Q: What does r²SCAN+rVV10 give for CaSn₄Te₅ (space group R3̄m)?
A: The average volume per atom is 32.0 Å3/atom.

Q: What does r2SCAN give for CoGa (space group R3̄m)?
A: The average volume per atom is 12.1 Å3/atom.
Measurements on CoGa (Pm-3m) find a volume of 11.98 Å³/atom (diffraction).

Task: estimate the r2SCAN result for Ti4OsIr6Al4 (space group P-43m).
Answer: volumetric mass density 12.34 g/cc, atomization energy per atom 6.57 eV/atom and DOS at the Fermi level 0.248 per eV per atom

Task: estimate the r²SCAN+rVV10 result for La₂O₂Te₃I₂ (space group P3̄m1).
Answer: heat of formation -1.94 eV/atom

Task: estimate the HSE06 result for SrLaAlGeO₆ (space group F4̄3m).
Answer: calculated band gap Eg 5.33 eV

Q: What does r²SCAN+rVV10 give for CaGeSe₂ (space group Pm)?
A: The largest eigenvalue of κ_lat (r2SCAN, phonon BTE, T = 300 K) is 5.63 W/mK.

Q: What does r²SCAN+rVV10 give for KGeSb (space group Pnma)?
A: The heat of formation is -0.27 eV/atom.

Task: estimate the Meep, on r²SCAN+rVV10 with the gap of HSE06 result for Li₂BeSnTe₄ (space group Pc).
Answer: polarization extinction ratio (PER) of the wire grid at 248 nm 48.8 dB and WGP transmittance at 248 nm 41 %

Task: estimate the r²SCAN+rVV10 result for Rb₃Cu₅Se₅ (space group C222₁).
Answer: volumetric mass density 4.20 g/cc, decomposition energy ΔEd (compound minus competing phases) 106 meV/atom, atomization energy per atom 3.40 eV/atom and DOS at the Fermi level 0.27 per eV per atom

Task: estimate the r²SCAN's bands fitted to HSE06's (with spin-orbit coupling) result for Ca₂LaGeN (space group P4/mbm) (temperature: 300, bands: hse06, doping: 20).
Answer: HSE06+SOC band gap of the bands used (negative for band overlap) -0.09 eV

Q: What does r2SCAN give for TbPd₂As₂ (space group I4/mmm)?
A: The heat of formation is -0.87 eV/atom.

Q: What does r²SCAN+U give for NiPd4O5 (space group P42/m)?
A: The heat of formation is -0.74 eV/atom.

Q: What does r2SCAN give for Bi₄GeO₇Te (space group Pmc2₁)?
A: The net spin moment is 0.00 μ_B/atom.

Q: What does HSE06+D3 give for aleksite (PbBi₂Te₂S₂) (space group R3̄m)?
A: The heat of formation is -0.40 eV/atom.

Q: What does r²SCAN+rVV10 give for CaLa3Te4 (space group Pm-3m)?
A: The spectral width of the hyperbolic region is 0.00 eV, the CIELAB chroma is 18, the lightness L* is 41, the a* is 16, the color coordinate b* is -9 and the minimum plasma energy over polarizations is 4.39 eV.

Q: What does r²SCAN with the coupling to phonons give for Sc2O (space group I41/amd)?
A: The Sommerfeld coefficient γ (r2SCAN, SOC-corrected where applicable) is 3.32 mJ/(mol K²).